Simulation summary

NaBa2Cu3S5 [C2/m] by PBE -> cell volume per atom 21.7 Å³/atom; vs observed: volume 21.12 Å³/atom (150 K, diffraction)